Calculated properties

[r2SCAN+D3(BJ)] orthorhombic In3Al2As2Bi3 (space group Imm2): mean atomic volume = 31.4 Å^3/atom
[DFT-HSE06] h-MgO (space group P6_3/mmc), (11-20) in-plane biaxial strain of +1.5%: mean atomic volume = 11.1 Å^3/atom; vs experiment: unstrained MgO (Fm-3m): volume = 9.31 Å³/atom (296 K, diffraction)
[LAK] YPtAu2 (space group P4/mmm): mean atomic volume = 20.3 Å^3/atom
[B3PW91] CdZnS2 (space group R3m): theoretical E_gap = 2.71 eV
[DFT-PBEsol] tetragonal Y2TiNbSi2 (space group P-4m2) (remark: doubtful: two programs disagree under PBEsol): magnetization M = 0.08 μB/atom
[DFT-PBEsol] SrS2 (space group I4/mcm): theoretical E_gap = 1.13 eV; vs experiment: SrS2 (C2/c): band gap = 2.47 eV (nanostructure, diffuse reflectance)
[HISS] NaBa2TlI6 (space group R3): theoretical smallest valence-to-conduction band gap at the same k-point = 4.790 eV
[r2SCAN+D3(BJ)] orthorhombic BeHF (space group I2_12_12_1), (100) in-plane biaxial strain of -3%: ε_s = 3.7
[DFT-PBEsol] trigonal K2SnCl6 (space group P-3m1): m_e* = 0.57 m₀
[TASK] trigonal ordered W0.75Mo0.25S0.75Se1.25 (space group P3m1), pressurized to 1.5 GPa: theoretical smallest valence-to-conduction band gap at the same k-point = 1.000 eV
[OFR2] cubic Cu3AsS4 (space group P-43m), uniaxially strained by -2% along [110]: mean atomic volume = 17.9 Å^3/atom; vs experiment: unstrained Cu3AsS4 (Pmn21): volume = 18.46 Å³/atom (diffraction)
[WC] tetragonal Ti3RhNi2 (space group P4/mmm): average DOS within approximately ±0.2 eV of the Fermi level = 1.256 states/eV per atom
[HSE06+D3(BJ)] trigonal SnPt2Se6 (space group P-3m1), pressurized to 8 GPa: mean atomic volume = 18.8 Å^3/atom
[DFT-HSE06] rhombohedral HgCu (space group R-3m): average DOS within approximately ±0.4 eV of the Fermi level = 0.218 states/eV per atom, max. Γ phonon freq. (computed cell) = 138.9 1/cm
[PET-OMat-S (machine-learned potential)] tetragonal Ti3Mn2Fe (space group P4/mmm), (001) in-plane biaxial strain of +3%: lowest zone-center optical phonon frequency (negative if imaginary) = 99.25 1/cm
[DFT (LDA)] Pb5Si2C (space group P3m1): mean atomic volume = 25.2 Å^3/atom